Simulation summary

crystal; symmetry; functional; average volume per atom [A^3/atom]; observed
CdHg2SSeTe; Imm2; DFT (r2SCAN); 30; -
tetragonal Hg2CdTe3; I-4m2, tetragonal; DFT-PBEsol; 34; -
tetragonal GaCuSe2; I-42m, tetragonal; PET-MAD-S 1.6 (machine-learned potential); 24; GaCuSe2 (I-42d): volume 21.76 Å³/atom (293 K, diffraction)
monoclinic RuAsTe; P21/c, monoclinic; DFT (r2SCAN); 20; -